Calculated properties

Q: What does HSE06@PBE give for the (11-20) surface of trigonal BaCd2P2 (P-3m1) (8.9 Å thick layer)?
A: The ionization potential is 4.2 eV.

Q: What does GGA-PBEsol give for a neutral Se vacancy in a sheet of GaSe (36-atom cell)?
A: The ionization potential is 5.5 eV.

Task: estimate the GGA-PBEsol result for the (100) surface of rutile MgF2 (P42/mnm) (11.6 Å film).
Answer: ionization potential 9.5 eV

Q: What does GGA-PBEsol give for the (11-20) surface of rhombohedral InGa4P3As2 (R3m) (7.9 Å thick layer)?
A: The ionization potential is 5.2 eV.

Q: What does HSE06@PBE give for the (010) surface of NaLiAl2O4 (C2/m) (5.7 Å film)?
A: The ionization potential is 6.9 eV.

Task: estimate the GGA-PBE result for the (11-20) surface of trigonal Al3PAs2 (P3m1) (7.9 Å thick layer).
Answer: ionization potential 5.6 eV

Task: estimate the DFT-LDA result for the (11-20) surface of rhombohedral Y2ScAlO6 (R-3) (8.2 Å thick layer).
Answer: ionization potential 6.4 eV

Q: What does HSE06@PBE give for a neutral S-on-Te antisite (S_Te) (site 1 of 3) in a sheet of ordered Sb2S1.5Te1.5 (cell size N_atoms = 20) (remark: doubtful)?
A: The ionization potential is 5.4 eV.

Task: estimate the DFT-LDA result for a sheet of 3R-MoS2 (R3m) (3 layers) (remark: doubtful).
Answer: ionization potential 5.4 eV
When MoS2 (2H monolayer, P63/mmc) is measured, the ionisation energy is 6.02 eV (monolayer, UPS).

Q: What does HSE06@PBE give for the (110) surface of B3 zinc oxide (4.8 Å thick layer)?
A: The ionization potential is 7.4 eV.
In the lab, ZnO (P63mc) shows an ionisation energy of 7.3 eV (n-type, photoelectric emission).

Q: What does GGA-PBE give for the (10-10) surface of PbSn2SSe2 (P-3m1) (7.3 Å film)?
A: The ionization potential is 4.9 eV.

Task: estimate the PBE0@PBE result for a sheet of Sn2SSe (Pmc21) (1 layer).
Answer: ionization potential 5.1 eV

Task: estimate the DFT-LDA result for a sheet of yellow thallium iodide (2-layer slab).
Answer: ionization potential 5.4 eV
When TlI (Cmcm) is measured, the ionisation energy is 5.6 eV (p-type).

Task: estimate the PBE+D4 result for the (11-20) surface of trigonal ordered ZnS0.5Se0.5 (P3m1) (7.8 Å thick layer).
Answer: ionization potential 6.0 eV

Q: What does PBE+D3(BJ) give for a sheet of monoclinic aluminum bromide (AlBr3) (C2/m) (2-layer slab)?
A: The ionization potential is 6.9 eV.

Q: What does r²SCAN give for a sheet of trigonal TiAsI (P3m1) (1 monolayer) (remark: doubtful)?
A: The ionization potential is 5.9 eV.